PbZrBa2O6 (Fm-3m), (111)-plane biaxial strain: -1%; PBEsol; volume: 14.9 Å³ per atom
HgZnAl6 (P4/mmm), -1.2% biaxial strain in the (110) plane; r2SCAN; volume: 16.4 Å³ per atom
InY2AlN4 (P-4m2), +0.5% uniaxial strain along [100]; PBE; volume: 15.2 Å³ per atom
ZrTi4Nb3N8 (R3m), +2% uniaxial strain along [0001]; PET-OMAD-S (machine-learned potential); volume: 10.1 Å³ per atom
GeSi2C3 (P3m1); rev-vdW-DF2; volume: 11.6 Å³ per atom
W3Ta2 (Fmmm), -1% strain applied along the [100] axis; PBEsol; volume: 16.3 Å³ per atom
NiBaS2 (P4/nmm); vdW-DF2; volume: 23.8 Å³ per atom [lab value: volume 21.82 Å³/atom (diffraction)]
AlInO3 (P6_3/mmc); PBE; volume: 11.3 Å³ per atom
CuLuNBr (P3m1); PBE; volume: 18.8 Å³ per atom
AlGa2In2N5 (R3m); LDA; volume: 10.2 Å³ per atom
ordered TiSi0.75Ge0.25 (P2/m), -0.8% strain applied along the [001] axis; SevenNet-l3i5 (machine-learned potential) (remark: doubtful); volume: 15.0 Å³ per atom
low quartz (silicon(IV) oxide); PBEsol; volume: 12.8 Å³ per atom [lab value: volume 12.57 Å³/atom (diffraction)]
YBi2O4Cl (P4/mmm), +2.25% biaxial strain in the (110) plane; PBEsol; volume: 16.9 Å³ per atom [lab value: unstrained YBi2O4Cl (P4/mmm): volume 16.46 Å³/atom (diffraction)]
In2CuAg5 (Pmm2), +2% strain applied along the [010] axis; PET-OMAD-S (machine-learned potential); volume: 17.1 Å³ per atom
ordered PbGe0.5Sn0.5 (P-4m2); vdW-DF-cx; volume: 35.9 Å³ per atom
ZnMgAl4S8 (F-43m); PBEsol; volume: 18.2 Å³ per atom